Within r2SCAN, Ca2Au6Zn11 (space group R-3m) is found to have a calculated band gap of 0.0 eV. CsCoFeO4 (space group I-4) was studied in r2SCAN+U, where its calculated band gap equals 1.8 eV. Within r2SCAN+rVV10, Mn2ZnAs2 (space group P4_2/nmc) is found to have a calculated band gap of 0.6 eV. LuYCl6 (space group Amm2) was studied in r2SCAN, where its calculated band gap equals 4.1 eV. Within HSE06, LuAlO3 (space group R-3) is found to have a calculated band gap of 6.3 eV. Within HSE06, LiO2 (space group R-3m) is found to have a calculated band gap of 0.0 eV. ullmannite-type BiIrS was studied in HSE06, where its calculated band gap equals 1.4 eV. Within r2SCAN, Na5Ni3O8 (space group C2/m) is found to have a calculated band gap of 0.4 eV. Within HSE06, PmLuO3 (space group R3c) (remark: 4f levels left out) is found to have a calculated band gap of 5.6 eV. Within r2SCAN, EuCO3 (space group R-3c) is found to have a calculated band gap of 0.8 eV. Within r2SCAN, ThPt2Ge2 (space group P4/nmm) (non-spin-polarized) is found to have a calculated band gap of 0.0 eV. Rb2HfF6 (space group P-3m1) was studied in HSE06, where its calculated band gap equals 9.7 eV. Within HSE06+D3, BiSeI (space group Pnma) is found to have a calculated band gap of 2.1 eV. When BiSeI (Pnma) is measured, the band gap is 1.3 eV (experimental value quoted from Springer Materials). LaRe3B2 (space group P6/mmm) was studied in r2SCAN, where its calculated band gap equals 0.0 eV. PI3·H2O (space group Cm) was studied in r2SCAN+D4, where its calculated band gap equals 2.2 eV. Hf2HgSe (space group P6_3/mmc) was studied in HSE06, where its calculated band gap equals 0.0 eV. calcite-type CdCO3 was studied in HSE06, where its calculated band gap equals 4.8 eV. FeAlBr6 (space group R3) was studied in r2SCAN, where its calculated band gap equals 1.2 eV. Within r2SCAN, Bi2Al2Cr2O9 (space group P2) is found to have a calculated band gap of 0.8 eV. Mn4F11 (space group P1) was studied in r2SCAN+U+rVV10, where its calculated band gap equals 0.6 eV. Within HSE06, KTaS3 (space group Pna2_1) is found to have a calculated band gap of 0.8 eV. Rb3Cd2F7 (space group I4/mmm) was studied in HSE06, where its calculated band gap equals 5.6 eV. Within HSE06, RbK5O2Cl2 (space group Amm2) is found to have a calculated band gap of 2.3 eV. KO2 (space group Immm) was studied in HSE06, where its calculated band gap equals 2.4 eV. Within PBE, Ag3S8 (space group R-3) is found to have a calculated band gap of 0.0 eV. CsCu3O4 (space group P4/mmm) was studied in r2SCAN+rVV10, where its calculated band gap equals 0.6 eV. Within r2SCAN, La3NF6 (space group Imm2) is found to have a calculated band gap of 3.2 eV. Within r2SCAN, Y2CuSnSb4 (space group I-42m) is found to have a calculated band gap of 0.0 eV. Within HSE06, BiIrSe2S (space group Pnma) is found to have a calculated band gap of 1.2 eV. Within r2SCAN, BaAg2GeS4 (space group I-42m) is found to have a calculated band gap of 1.0 eV. Experimentally, it has a band gap of 2.12 eV (tetragonal). Cu2HgHfTe4 (space group P-42m) was studied in HSE06, where its calculated band gap equals 1.4 eV. Na3Ca(SO4)2F (space group Fmm2) was studied in PBEsol, where its calculated band gap equals 5.1 eV.